Simulation summary

Hf₃N₆TaTi₂ (space group C2/m) was studied in r2SCAN, where its density of states within about 0.4 eV of the Fermi energy equals 0.375 states/eV per atom. An Al dopant on a Cr site (Al(Cr)) in Cr₂MoN₄V (space group P6̄m2) (Al doping level: 25%) was studied in optB88-vdW, where its density of states within about 0.4 eV of the Fermi energy equals 0.438 states/eV per atom. Ti6CN5 (space group P-3m1) was studied in GAM, where its density of states within about 0.4 eV of the Fermi energy equals 0.396 states/eV per atom. Cu₁₂NiPt (space group P1̄) was studied in PBEsol, where its density of states within about 0.4 eV of the Fermi energy equals 0.432 states/eV per atom, its VRH shear modulus G equals 61.23 GPa, its Young's modulus (Voigt–Reuss–Hill average) equals 165.0 GPa, its ω_max(Γ) of the simulation cell equals 262.2 cm⁻¹, its E_mix (ref. NiCu₆ and PtCu₆, both C2/m) equals -5.485 meV/atom and its Poisson's ratio from the Hill-averaged bulk and shear moduli equals 0.348. Within PBEsol, neutral H in an interstitial position (Hᵢ) in CuPdScSn (space group F4̄3m) (32-atom host supercell) is found to have a density of states within about 0.4 eV of the Fermi energy of 0.327 states/eV per atom. Neutral Sb on the P site (Sb(P)) in As₃In₆P₂Sb (space group P2/m) (24-atom host supercell) was studied in PBEsol, where its density of states within about 0.4 eV of the Fermi energy equals 0.454 states/eV per atom. Within PBEsol, As₃MoNb (space group C2/m) is found to have a density of states within about 0.4 eV of the Fermi energy of 0.461 states/eV per atom. Y3AgPd2Si2Ge (space group Amm2) was studied in r2SCAN, where its density of states within about 0.4 eV of the Fermi energy equals 0.477 states/eV per atom and its E_mix (ref. Y₃Ag₃Si₂Ge and Y₃Pd₃Si₂Ge, both P6̄2m) equals 6.220 meV/atom. As substituting for Sb in Hf3Sb (space group P1) (1 in 8) was studied in HSEsol, where its density of states within about 0.4 eV of the Fermi energy equals 0.463 states/eV per atom. Within PBEsol, an Y dopant on a Ba site (Y(Ba)) in BaCuSi (space group P2₁3) (substitution level 1/8) is found to have a density of states within about 0.4 eV of the Fermi energy of 0.526 states/eV per atom. Within AM05, a neutral vacancy on the Ge sublattice (V(Ge)) (site 1 of 2) in GeZr₂ (space group P31m) (27-atom host supercell) is found to have a density of states within about 0.4 eV of the Fermi energy of 0.891 states/eV per atom. Neutral interstitial Ba (Baᵢ) in Ba₅Ga₅Sn (space group P6̄m2) (33-atom host supercell) was studied in HSE06, where its density of states within about 0.4 eV of the Fermi energy equals 0.257 states/eV per atom. Within r2SCAN+SOC, an As dopant on a P site (As(P)) (site 3 of 3) in GeLa₂Ni₄P₃ (space group Cmm2) (substitution level 1/9) is found to have a density of states within about 0.4 eV of the Fermi energy of 0.496 states/eV per atom. Within PBEsol, NbSi₄Ti (space group C2/m) is found to have a density of states within about 0.4 eV of the Fermi energy of 0.416 states/eV per atom. Within r2SCAN, Hf substituting for Ta in TaVRh6 (space group P4/mmm) (1 in 4) is found to have a density of states within about 0.4 eV of the Fermi energy of 0.617 states/eV per atom. La substituting for Y in Mg3Y3CuSi2 (space group P-62m) (1 in 9) was studied in HISS, where its density of states within about 0.4 eV of the Fermi energy equals 0.248 states/eV per atom. Within r2SCAN, a Co dopant on a Ni site (Co(Ni)) in NiSbSn (space group Pmn2₁) (substitution level 1/8) is found to have a density of states within about 0.4 eV of the Fermi energy of 0.376 states/eV per atom. Within PBEsol, rock-salt iron(II) oxide is found to have a density of states within about 0.4 eV of the Fermi energy of 0.744 states/eV per atom, a spin polarization near EF of -80.56 % and a largest local magnetic moment (spin contribution) of 3.534 Bohr magnetons. Measurements on it find an ordered moment of 4.03 μB (for Fe, for the composition Fe₀.₉₉O, at 8 K, by neutron diffraction, on a powder). S substituting for O in RuO3 (space group P6322) (1 in 18) was studied in OFR2, where its density of states within about 0.4 eV of the Fermi energy equals 0.506 states/eV per atom. Within WC, C₃Cr₂Ta₄ (space group P3m1) is found to have a density of states within about 0.4 eV of the Fermi energy of 0.437 states/eV per atom. Within PBEsol, an As dopant on a Ge site (As(Ge)) (site 1 of 2) in CGe₃Si₄ (space group P4̄m2) (substitution level 1/12) is found to have a density of states within about 0.4 eV of the Fermi energy of 0.157 states/eV per atom. Within PBEsol, CoCuSn₃ (space group P6₃mc) is found to have a density of states within about 0.4 eV of the Fermi energy of 0.438 states/eV per atom and an E_mix (ref. Cu₂Sn₃ and Co₂Sn₃, both P63/mmc) of -27.60 meV/atom. Within BLYP, face-centered cubic cobalt is found to have a density of states within about 0.4 eV of the Fermi energy of 1.152 states/eV per atom, a spin polarization near EF of -68.30 % and a largest local magnetic moment (spin contribution) of 1.675 Bohr magnetons. In experiments on Co (cubic close-packed (fcc), nanocrystalline, Fm-3m), the ordered moment is 1.8 μB (film, 21.6 nm, for Co, 300 K, SQUID magnetometry). Co₄Ge₄Ti₃Zr (space group Pm) was studied in PBEsol, where its density of states within about 0.4 eV of the Fermi energy equals 0.769 states/eV per atom and its E_mix (ref. ZrCoGe and TiCoGe, both Pnma) equals 10.33 meV/atom.